LiVSe2 in R3m was studied in DFT-LDA, where its calculated VBM–CBM gap equals 0.48 eV.
monoclinic Ag2 Pd1 Pt1 Rh2 in C2/m was studied in GGA-PBEsol, where its calculated VBM–CBM gap equals 0.00 eV.
a (10-10)-oriented hexagonal In1 La3 Mg3 Pd2 surface in P-62m (13.0 Å slab) was studied in GGA-PBEsol, where its calculated VBM–CBM gap equals 0.00 eV.
Within GGA-PBEsol, a (10-10)-oriented hexagonal Cu1 Gd1 In1 surface in P-62m (12.8 Å slab) is found to have a calculated VBM–CBM gap of 0.00 eV.
Within HSE, a (11-20)-oriented C40 TiSi2 surface in P6222 (3.9 Å slab) is found to have a calculated VBM–CBM gap of 0.00 eV. Measurements on bulk TiSi2 (Fddd) find a band gap of 0 eV (a metal, no gap).
Within vdW-DF3-opt2, monoclinic Ag2 Au1 Pt1 in C2/m is found to have a calculated VBM–CBM gap of 0.00 eV.
a (100)-oriented monoclinic Fe3 Ni2 Pt4 surface in C2/m (11.8 Å slab) was studied in HSE, where its calculated VBM–CBM gap equals 0.00 eV.
Within evGW@r2SCAN, triclinic Br2 Pb3 Se1 Te1 in P-1 is found to have a calculated VBM–CBM gap of 1.55 eV.
Within HSE, BaSr3La2O6 in C2 is found to have a calculated VBM–CBM gap of 0.00 eV.
Within HSE, monoclinic Ca1 Nb2 O6 in C2/m is found to have a calculated VBM–CBM gap of 5.36 eV.
Within TASK, orthorhombic Ag2 Ge1 Se1 Te2 in Cmc21 is found to have a calculated VBM–CBM gap of 0.49 eV.
a (100)-oriented orthorhombic Ca2 O4 Sn1 surface in Pbam (11.5 Å slab) was studied in HSE, where its calculated VBM–CBM gap equals 3.08 eV. Measurements on bulk Ca2 O4 Sn1 (Pbam) find a band gap of 5.05 eV.
Within HISS, a (100)-oriented tetragonal In5 Pt1 surface in I4/mcm (7.0 Å slab) is found to have a calculated VBM–CBM gap of 0.00 eV.
Within GGA-PBEsol, Mo3As in Pm-3n is found to have a calculated VBM–CBM gap of 0.00 eV.
Within HSEsol, a (110)-oriented cubic Co1 Ge1 Sn1 surface in F-43m (6.2 Å slab) is found to have a calculated VBM–CBM gap of 0.00 eV.
Within HSE, Sc3AlSe4Te2 in C2 is found to have a calculated VBM–CBM gap of 1.35 eV.